First-principles data

Task: estimate the SevenNet-0 (machine-learned potential) result for CrB2 in R-3m (+1.2% biaxial strain in the (10-10) plane).
Answer: volume per atom 8 Å^3/atom
As measured, unstrained CrB2 (P6/mmm) has a volume of 7.82 Å³/atom (diffraction).

Q: What does DFT (LDA) give for MnFeS2 in No. 115 (remark: doubtful)?
A: The volume per atom is 15 Å^3/atom.

Task: estimate the DFT-r2SCAN result for In2AlB2N5 in No. 8.
Answer: volume per atom 10 Å^3/atom

Q: What does MACE-MPA-0 (machine-learned potential) give for NbCo3NiAg in Cc?
A: The volume per atom is 13 Å^3/atom.

Task: estimate the DFT-HSE06 result for Cs3H2F in No. 63.
Answer: volume per atom 31 Å^3/atom

Task: estimate the rev-vdW-DF2 result for Ti2SnS3Se3 in No. 156 (-1% uniaxial strain along [1-100]).
Answer: volume per atom 22 Å^3/atom

Task: estimate the DFT-PBEsol result for tetragonal InTe (-0.8% biaxial strain in the (100) plane).
Answer: volume per atom 30 Å^3/atom
In experiments on unstrained InTe (Fm-3m), the volume is 29.22 Å³/atom (diffraction).

Q: What does DFT-r2SCAN give for Zr2IrNi3 in No. 166?
A: The volume per atom is 15 Å^3/atom.

Task: estimate the DFT-HSE06 result for wurtzite MgTe (-1.5% uniaxial strain along [11-20]).
Answer: volume per atom 34 Å^3/atom
As measured, unstrained MgTe (P63mc) has a volume of 33.00 Å³/atom (diffraction).

Task: estimate the DFT-r2SCAN result for B2 WMo.
Answer: volume per atom 16 Å^3/atom

Task: estimate the DFT-r2SCAN result for KRbSn2O3 in No. 166.
Answer: volume per atom 22 Å^3/atom

Task: estimate the DFT-PBEsol result for FeCoSi in No. 156 (+2% biaxial strain in the (11-20) plane).
Answer: volume per atom 11 Å^3/atom

Q: What does SevenNet-l3i5 (machine-learned potential) give for Th4N2Bi2SO in C222?
A: The volume per atom is 23 Å^3/atom.

Task: estimate the DFT-PBEsol result for V4Al3 in I4/mmm.
Answer: volume per atom 14 Å^3/atom

Task: estimate the PET-OMAD-S (machine-learned potential) result for Sn3Si2 in No. 160 (+1.6% uniaxial strain along [11-20]).
Answer: volume per atom 29 Å^3/atom

Q: What does PET-OMat-S (machine-learned potential) give for Bi2O2Te in No. 139?
A: The volume per atom is 21 Å^3/atom.

Q: What does PET-OMat-S (machine-learned potential) give for LuCoF5 in C2/c?
A: The volume per atom is 14 Å^3/atom.

Task: estimate the DFT-r2SCAN result for Ti2Co3Al in No. 65.
Answer: volume per atom 13 Å^3/atom

Task: estimate the DFT-r2SCAN result for Ga3AlBN5 in No. 160.
Answer: volume per atom 10 Å^3/atom

Task: estimate the DFT-PBEsol result for IrAuS4 in No. 10 (+1.5% biaxial strain in the (001) plane).
Answer: volume per atom 19 Å^3/atom

Q: What does DFT-r2SCAN give for CrMoO3 in No. 167?
A: The volume per atom is 11 Å^3/atom.

Q: What does PET-OMat-S (machine-learned potential) give for CaIn2SiO6 in No. 9 (at 4 GPa)?
A: The volume per atom is 13 Å^3/atom.

Task: estimate the DFT-r2SCAN result for Mg4Hf4Cu3AgCd4 in No. 215.
Answer: volume per atom 18 Å^3/atom

Q: What does DFT-r2SCAN give for KRuO3 in Pm-3m?
A: The volume per atom is 12 Å^3/atom.

Q: What does DFT-r2SCAN give for LaCoH5 in No. 71?
A: The volume per atom is 9 Å^3/atom.

Task: estimate the DFT-r2SCAN result for Cr3Si-type V3Ni (+1.2% biaxial strain in the (001) plane).
Answer: volume per atom 13 Å^3/atom

Task: estimate the optPBE-vdW result for In7N2PAs4 in No. 44 (at 1.5 GPa).
Answer: volume per atom 24 Å^3/atom

Q: What does DFT-HSE06 give for CoPtNi2Si4 in No. 107 (+2.4% biaxial strain in the (001) plane)?
A: The volume per atom is 12 Å^3/atom.

Q: What does PET-OMat-S (machine-learned potential) give for InGeSb in Cm?
A: The volume per atom is 26 Å^3/atom.

Task: estimate the SevenNet-0 (machine-learned potential) result for FeCu2Ga in No. 225 (at 6 GPa).
Answer: volume per atom 12 Å^3/atom

Task: estimate the TPSSh result for Rb2Ag2HfS4 in C222.
Answer: volume per atom 28 Å^3/atom

Q: What does optB88-vdW give for La2Mo2C3 in No. 12?
A: The volume per atom is 17 Å^3/atom.